At the DFT (PBEsol) level, HfVTiN3 in P3m1, #156 shows an atomic volume of 9.7 Å³ per atom.
According to DFT-LDA, Au5CuSn6 in P-3m1, #164 has an atomic volume of 21.3 Å³ per atom.
At the rigid-ion Morse (force field) level, MgZn2O3 in P3m1, #156 (-1.5% (10-10) biaxial strain) shows an atomic volume of 11.6 Å³ per atom.
At the optB88-vdW level, TaSn2S3Se3 in P3m1, #156 (at 1.5 gigapascals) shows an atomic volume of 23.0 Å³ per atom.
At the DFT (PBEsol) level, CaPbTi2O6 in Pmm2, #25 ([010] axis strained uniaxially by -2.25%) shows an atomic volume of 12.7 Å³ per atom.
According to DFT (PBEsol), ordered Al0.5Ga0.5P in P3m1, #156 has an atomic volume of 20.3 Å³ per atom.
According to SevenNet-l3i5 (machine-learned potential), Ag2ZnPbS4 in I-42m, #121 (+2.4% (100) biaxial strain) has an atomic volume of 24.4 Å³ per atom.
At the DFT (PBEsol) level, ordered Nb0.75Ta0.25O2 in C222, #21 shows an atomic volume of 11.7 Å³ per atom.
According to SevenNet-0 (machine-learned potential), ScGaAl2O6 in Pm, #6 has an atomic volume of 10.8 Å³ per atom.
According to vdW-DF-C09, CoNi3Si8 in C2/m (+2% biaxial strain in the (100) plane) has an atomic volume of 13.5 Å³ per atom.
At the WC level, CaGa6 in Pm-3m shows an atomic volume of 29.4 Å³ per atom.
At the revTPSS level, half-Heusler MnCoTe shows an atomic volume of 16.0 Å³ per atom.
According to MS2, CuBiOTe in P4/nmm, #129 (-0.5% (001) biaxial strain) has an atomic volume of 18.9 Å³ per atom.
At the PET-OMat-S (machine-learned potential) level, Hf2ZrTi2N5 in Cm (-2.4% biaxial strain in the (010) plane) shows an atomic volume of 10.7 Å³ per atom.
At the PET-OMat-S (machine-learned potential) level, RuIrO3 in R3c, #161 (remark: doubtful: it relaxed to a cell whose proportions differ from the given one's by over 8%) shows an atomic volume of 11.0 Å³ per atom.
According to PET-OMat-S (machine-learned potential), LaLi2In in Fm-3m (at 0.5 GPa) has an atomic volume of 22.3 Å³ per atom.
According to DFT (PBE), WCrB8 in C2/m, #12 (+2.4% (001) biaxial strain) has an atomic volume of 8.4 Å³ per atom.
At the DFT (PBE) level, Hf3TiSi8 in C222 shows an atomic volume of 15.7 Å³ per atom.
According to DFT-LDA, YSc3InN5 in Cm (+3.6% uniaxial strain along [010]) has an atomic volume of 12.1 Å³ per atom.
According to DFT (PBE), GdYO2 in R3m, #160 (-2% (0001) biaxial strain) has an atomic volume of 18.6 Å³ per atom.
According to MACE-MPA-0 (machine-learned potential), TaNb2W3C5 in Cm (+2% biaxial strain in the (010) plane) has an atomic volume of 12.1 Å³ per atom.
According to DFT (PBE), matlockite (PbFCl) in P4/nmm, #129 (-3% (001) biaxial strain) has an atomic volume of 20.8 Å³ per atom. In the lab, unstrained PbFCl (P4/nmm) shows a volume of 20.40 Å³/atom (diffraction).
At the r2SCAN+rVV10 level, BAs in P63/mmc, #194 shows an atomic volume of 18.4 Å³ per atom. As measured, BAs (F-43m) has a volume of 13.63 Å³/atom (diffraction).
According to DFT (r2SCAN), defect chalcopyrite CdGa2Se4 in I-4, #82 (+3% (001) biaxial strain) has an atomic volume of 26.7 Å³ per atom. When unstrained CdGa2Se4 (I-4) is measured, the volume is 25.28 Å³/atom (diffraction).
According to DFT (PBEsol), Hg6SeS2Te3 in P31m (-2.25% biaxial strain in the (10-10) plane) has an atomic volume of 29.9 Å³ per atom.
According to SevenNet-0 (machine-learned potential), alpha-cristobalite SiO2 has an atomic volume of 15.4 Å³ per atom. Experiment gives it a volume of 14.27 Å³/atom (296 K, diffraction).
At the DFT (PBE) level, KFe2As2 in I4/mmm, #139 (remark: doubtful) shows an atomic volume of 19.9 Å³ per atom.
According to PW91, LaGa2 in P6/mmm, #191 has an atomic volume of 24.2 Å³ per atom. Measurements on it find a volume of 23.71 Å³/atom (diffraction).
According to DFT (PBEsol), Ru3Ni5Ge2Si2 in P3m1, #156 (-0.8% (0001) biaxial strain) has an atomic volume of 11.8 Å³ per atom.
At the DFT (r2SCAN) level, Mn2FePtZn4 in Pmmm (+2% uniaxial strain along [100]) shows an atomic volume of 13.9 Å³ per atom.
At the DFT (PBEsol) level, PtFeNi2 in Pmmm (remark: not the ground state) shows an atomic volume of 11.9 Å³ per atom.
At the DFT-LDA level, MnO in I-4m2, #119 shows an atomic volume of 11.3 Å³ per atom. Measurements on MnO (Fm-3m) find a volume of 10.96 Å³/atom (diffraction).